DFT results

Crystal & Space group & Case & Theory & Remark & Result & lab value \\
\hline
wurtzite ZnTe & P6_3mc & under 4 GPa & GW (G0W0 from PBE) & - & computed band gap 2.51 eV & ZnTe (P63mc): band gap 2.3 eV (nanostructure, micro-photoluminescence of single nanowires at room temperature) \\
Cu2H2OS & Pm & -0.8% [010] uniaxial strain & WC & - & computed band gap 0.00 eV & - \\
Mo2CoS4 & C2/m & +2% biaxial strain in the (010) plane & DFT-PBE & - & average volume per atom 15.7 A^3/atom & unstrained Mo2CoS4 (C2/m): volume 15.82 Å³/atom (diffraction) \\
PbRuBa2O6 & P4/mmm & - & DFT-HSE06 & doubtful & highest spin moment of any atom 1.728 μ_B & - \\
Fe5Mn5Si2C2 & Cmcm & - & DFT-PBE & - & highest spin moment of any atom 2.290 μ_B & - \\
Cu2AgCo & Pmm2 & +1.6% strain along the [001] axis, no transverse cell relaxation & DFT-PBEsol & - & D(E) averaged from about 0.2 eV below to about 0.2 eV above E_F 0.886 states/eV per atom; Fermi-surface average of v_F 2.940 10⁵ m/s; spin polarization near E_F -62.61 %; highest spin moment of any atom 1.638 μ_B; elastic strain energy 1.033 meV/atom & - \\
ZrSc2BaO6 & R32 & - & DFT-PBE & - & density 5.048 g cm⁻³; average distance from each atom to its closest neighbor 2.075 Å; unit-cell parameter a 5.744 Å; unit cell dimension c 14.31 Å; average distance from the Zr site to its 3 nearest neighbors 2.009 Å & - \\
R8 Ge & R-3 & - & GFN1-xTB (tight binding) & - & bulk modulus 60 GPa & Ge (Fd-3m): bulk modulus 77.2 GPa (isothermal) \\